First-principles data

PBEsol predicts that Ta2WMoP4 (space group P-6m2, no. 187) has an intrinsic resistivity at 300 K of 15.1 μΩ cm.

PBEsol predicts that In4P3As (space group P3m1, no. 156) has a B_0 of 64 GPa.

HSE06 gives LaZnPO (space group R-3m, no. 166) a lowest q = 0 optical phonon frequency ν_opt (minus sign if imaginary) of 78.09 cm⁻¹.

WC predicts that Ba2SrZnS4 (space group Cmmm, no. 65) (remark: doubtful: it includes the strain energy of another functional's geometry) has a ΔH_f of -1.54 eV atom⁻¹.

HSE06 predicts that ZrAuZn4 (space group P6/mmm, no. 191) has a lowest q = 0 optical phonon frequency ν_opt (minus sign if imaginary) of 62.72 cm⁻¹.

PET-MAD-S 1.6+D3(BJ) (machine-learned potential) gives Ca3SeC3 (space group Cmmm, no. 65) (+0.5% uniaxial strain along [010]) a lowest q = 0 optical phonon frequency ν_opt (minus sign if imaginary) of 51.17 cm⁻¹.

LDA+U predicts that NaLi2VO4 (space group I-42m, no. 121) has a m_e* of 2.00 mₑ.

PBEsol gives Sr2HgO2Cl2 (space group C2/m, no. 12) a mean atomic volume of 21.6 A^3/atom.

SCAN predicts that Ba2TlNbO6 (space group Fm-3m, no. 225) (remark: doubtful) has a hole eff. mass (directional harmonic avg.) of 0.656 mₑ.

LDA predicts that LiIrBiAsO6 (space group R3, no. 146) has a mean atomic volume of 11.9 A^3/atom.

r2SCAN predicts that Pt3Ni2Cd (space group P4/mmm, no. 123) (remark: doubtful) has a modulus of rigidity (Hill average) of 73.48 GPa, a polycrystalline Young's modulus (Hill) of 196.7 GPa, a C11 of 315.1 GPa, a C12 of 123.6 GPa, a C13 of 173.9 GPa and a C33 of 252.0 GPa.

PBEsol predicts that Ga4NAs2P (space group P3m1, no. 156) (remark: without LO-TO splitting) has a top zone-centre optical mode of 580 cm⁻¹.

r2SCAN gives Ga3P2As (space group Pmm2) a ΔH_f of -0.50 eV atom⁻¹.

r2SCAN predicts that AlInWO6 (space group P312, no. 149) (+2% biaxial strain in the (10-10) plane, other dimensions held) has a lowest q = 0 optical phonon frequency ν_opt (minus sign if imaginary) of 116.1 cm⁻¹, a mean high-frequency relative permittivity of 5.340 and an isotropically averaged refractive index n(λ → ∞) of 2.311.

PBEsol predicts that CdSnAs2 (space group P-4m2, no. 115) has a C44 of 30.70 GPa, a Hill-averaged Poisson ratio of 0.320, a longitudinal acoustic velocity (polycrystalline average) of 3.881 km s⁻¹, a transverse sound velocity v_t of the polycrystalline aggregate of 1.999 km s⁻¹ and a Debye temperature from elastic constants of 219.3 K. Experimentally, CdSnAs2 (I-42d) has a transverse speed of sound of 2.06 km/s and a Debye temperature of 223 K (from elastic constants).

r2SCAN predicts that MgS2 (space group Pa-3, no. 205) (-1% biaxial strain in the (001) plane) has a lowest q = 0 optical phonon frequency ν_opt (minus sign if imaginary) of 126.3 cm⁻¹, an average κ_L at 300 K of 12.12 W/m-K and a lattice thermal conductivity (κ_xx + κ_yy + κ_zz)/3 at 300 K with one isotope per element of 12.43 W/m-K.

PBEsol gives BeCu2GeTe2Se2 (space group C2) a mean atomic volume of 22.4 A^3/atom.

PET-OMAD-S (machine-learned potential) predicts that ZrTiSi4 (space group C2/m) has a mean atomic volume of 15.1 A^3/atom.

PBEsol predicts that Sc3In3Al2N8 (space group P2/m, no. 10) (-3% uniaxial strain along [010]) has an energy relative to the unstrained structure of 11.05 meV/atom and a σ (uniaxial, tension positive) of -11.01 GPa.

HSE06+D3(BJ) predicts that SiSeSF5 (space group Cm, no. 8) has a density of states within about 0.4 eV of the Fermi energy of 0.077 states/eV per atom and an ω_max(Γ) of the simulation cell of 831.6 cm⁻¹.

HSE06 gives Ga4AlAs5 (space group I-4m2, no. 119) a ΔH_f of -0.50 eV atom⁻¹.

MS-PBEl gives SrAgP (space group P-6m2, no. 187) a density of states within about 0.2 eV of the Fermi energy of 0.159 states/eV per atom and a Fermi velocity averaged over the Fermi surface of 3.322 10⁵ m/s.

r2SCAN predicts that W8SiGe3 (space group P422, no. 89) has a density of states within about 0.4 eV of the Fermi energy of 0.610 states/eV per atom.

PET-OMAD-S (machine-learned potential) gives scheelite-type SrWO4 a B_0 of 70 GPa. When it is measured, the bulk modulus is 63 GPa (scheelite, powder, ADXRD in diamond-anvil cell).

PET-OMAD-S (machine-learned potential) predicts that SnZrI6 (space group R-3, no. 148) has a mean atomic volume of 38.4 A^3/atom.

r2SCAN predicts that wurtzite CdSe (space group P63mc) (at 8 GPa) has a mean atomic volume of 25.7 A^3/atom. As measured, CdSe (P63mc) at ambient pressure has a volume of 28.05 Å³/atom (diffraction).

HSEsol gives Zn5Cu4 (space group I4/mmm, no. 139) (at 16 GPa) a mean atomic volume of 11.4 A^3/atom.

r²SCAN+D3(BJ) predicts that RbTaSBr4 (space group C2) has a theoretical minimum direct band gap of 2.439 eV.

HSE06+D3(BJ) predicts that WVS3Se (space group P3m1, no. 156) (+1.5% biaxial strain in the (0001) plane) has a mean atomic volume of 17.4 A^3/atom.

PBEsol gives Y2ScGaN4 (space group Pmmm) a hole eff. mass (directional harmonic avg.) of 0.316 mₑ, a modulus of rigidity (Hill average) of 109.3 GPa, a polycrystalline Young's modulus (Hill) of 272.3 GPa, a Hill-averaged Poisson ratio of 0.246 and a longitudinal acoustic velocity (polycrystalline average) of 7.515 km s⁻¹.

PBEsol gives TiCd2 (space group P4/nmm, no. 129) a mean atomic volume of 18.9 A^3/atom.

HSE06 predicts that inverse Heusler Mn2FeGa (space group F-43m, no. 216) (-3% biaxial strain in the (001) plane) has a magnetic moment per atom of 2.75 μB per atom. Experiment gives unstrained Mn2FeGa (tetragonal Heusler (D0_22-type), I4/mmm) a saturation moment per atom of 0.1775 μB (5 K, magnetometry).